1. monoclinic barium bismuth oxide in C2/m, no. 12: HSE06 ΔE_f -1.78 eV per atom
2. Sn2P2S6 in R-3: r²SCAN+rVV10 electron effective mass m* 0.97 m₀
3. Li2CaGeO4 (lithium calcium germanate) in I-42m, no. 121: r²SCAN+rVV10 atomic volume 10.7 A^3/atom; vs expt.: volume = 10.89 Å³/atom (diffraction)
4. strontium lead magnesium sulfide (SrPbMgS4) in I-4, no. 82: r2SCAN electron effective mass m* 0.94 m₀